formula, symmetry, system, functional, result, experiment
LiAgCl2, P3m1, -, PBE, unit-cell edge length a 4.076 angstrom; length of lattice vector c 6.750 angstrom, -
hafnium platinum silicide HfPtSi, Pnma, -, PBEsol, unit-cell edge length a 6.531 angstrom; unit cell dimension b 3.866 angstrom; length of lattice vector c 7.500 angstrom; ρ 14.09 g/cc; mean NN distance 2.549 angstrom; shortest interatomic distance 2.463 angstrom, "a = 6.549, b = 3.883, c = 7.506 Å (powder XRD, on the paper's own axes)"
titanium vanadium silicide TiVSi₄, P2₁/m, "zinc dopant on a silicon site (site 3 of 4), 12.5% Zn", r²SCAN, "unit-cell edge length a 6.776 angstrom; unit cell dimension b 3.557 angstrom; length of lattice vector c 6.995 angstrom; ⟨d_NN⟩ (dopant site, 12-fold coordination) 2.714 angstrom; ΔV/V (per-atom volumes) 0.630 %", -
ordered Hf₀.₅Ti₀.₅O₂, C2/m, -, PBEsol, unit-cell edge length a 10.77 angstrom; unit cell dimension b 3.885 angstrom; length of lattice vector c 7.754 angstrom, -
vanadyl phosphate, C2/m, "germanium dopant on a phosphorus site, 1 in 4", PBEsol, "unit-cell edge length a 9.196 angstrom; unit cell dimension b 6.256 angstrom; length of lattice vector c 6.274 angstrom; ⟨d_NN⟩ (dopant site, 4-fold coordination) 1.760 angstrom; ΔV/V (per-atom volumes) 4.910 %", -
Td-tungsten diselenide, -, -, PBE+D3(BJ), unit-cell edge length a 3.286 angstrom; unit cell dimension b 5.902 angstrom; length of lattice vector c 12.60 angstrom; ρ 9.291 g/cc; mean NN distance 2.546 angstrom; average layer spacing d_avg 6.301 angstrom, "WSe2 (hexagonal, P63/mmc): density 9 g/cm³"
luzonite-type In₀.₂₅Ga₀.₇₅P, -, "silicon dopant on a phosphorus site, 6.25% Si", PBE, "unit-cell edge length a 5.626 angstrom; ⟨d_NN⟩ (dopant site, 4-fold coordination) 2.437 angstrom; ΔV/V (per-atom volumes) 0.468 %", -
ordered inverse spinel zinc orthotitanate, -, "bismuth dopant on a titanium site, 1 in 4", r²SCAN, "unit-cell edge length a 6.092 angstrom; length of lattice vector c 8.530 angstrom; ⟨d_NN⟩ (dopant site, 6-fold coordination) 2.208 angstrom; ΔV/V (per-atom volumes) 4.313 %", -
PbGe3, P-4m2, -, PBEsol, unit-cell edge length a 4.216 angstrom; length of lattice vector c 6.064 angstrom, -
Ti6Ni16Ge7, Fm-3m, -, PBEsol, unit-cell edge length a 11.26 angstrom, a = 11.421 Å (Mg6Cu16Si7 type)
chalcopyrite silver aluminum sulfide, -, -, PBEsol, unit-cell edge length a 5.627 angstrom; length of lattice vector c 10.45 angstrom; ρ 3.995 g/cc; mean NN distance 2.324 angstrom; shortest interatomic distance 2.262 angstrom, "a = 5.72, c = 10.13 Å (chalcopyrite), density 3.94 g/cm³ (chalcopyrite)"
beta-BiI, C2/m, "Se substituting for Bi (5-fold site), 1 in 12", PBE+D3(BJ), "unit-cell edge length a 14.31 angstrom; unit cell dimension b 4.434 angstrom; length of lattice vector c 10.42 angstrom; ⟨d_NN⟩ (dopant site, 5-fold coordination) 3.219 angstrom; ΔV/V (per-atom volumes) -1.792 %", -
GaBN₂, P3m1, -, PBEsol, unit-cell edge length a 2.873 angstrom; length of lattice vector c 4.784 angstrom; ρ 5.269 g/cc; mean NN distance 1.651 angstrom; nearest-neighbor distance averaged over N atoms 1.622 angstrom, -
FeCo5, P-6m2, "Ni substituting for Co (site 3 of 3), 5% Ni", PBEsol, "unit-cell edge length a 2.455 angstrom; length of lattice vector c 12.05 angstrom; ⟨d_NN⟩ (dopant site, 12-fold coordination) 2.448 angstrom; ΔV/V (per-atom volumes) -0.017 %", -
WTi₃Si₂Ge₂, Pm, -, r²SCAN, unit-cell edge length a 4.902 angstrom; unit cell dimension b 3.055 angstrom; length of lattice vector c 8.186 angstrom, -
ordered Sn₀.₂₅Si₀.₇₅, P-4m2, "arsenic dopant on a tin site, 1 in 8", PBEsol, "unit-cell edge length a 3.996 angstrom; length of lattice vector c 5.726 angstrom; ⟨d_NN⟩ (dopant site, 4-fold coordination) 2.442 angstrom; ΔV/V (per-atom volumes) -1.672 %", -